Simulation summary

## InGaP2 in P-4m2, 4 + 4 superlattice
HISS results
computed band gap: 2.17 eV
lab value: Ga0.5In0.5P (alloy, F-43m): band gap = 1.85 eV (direct)

## Cd4 S1 Se2 Te1 in R3m
DFT-HSE06 results
computed band gap: 0.00 eV

## Ir1 Li1 Te2 in P3̄m1
DFT-HSE06 results
computed band gap: 0.59 eV

## monoclinic wolframite-type CuWO₄ in P2/c, +3% biaxial strain in the (010) plane
DFT-HSE06 results
remark: not the ground state
computed band gap: 2.99 eV
lab value: unstrained CuWO4 (triclinic, wolframite-related, P-1): band gap = 2.3 eV (300 K, optical absorption)

## Bi2 Ca1 O6 Sn1 in R3, +1% uniaxial strain along [11-20]
HSE12 results
remark: doubtful
computed band gap: 4.83 eV

## Pb2 S1 Se1 Sn2 Te2 in Pm
rev-vdW-DF2 results
computed band gap: 0.60 eV

## Al4 As3 B1 N2 in I4̄m2
rVV10 results
computed band gap: 0.00 eV

## C1 Lu3 Mg1 in Pm3̄m
DFT-HSE06 results
computed band gap: 0.00 eV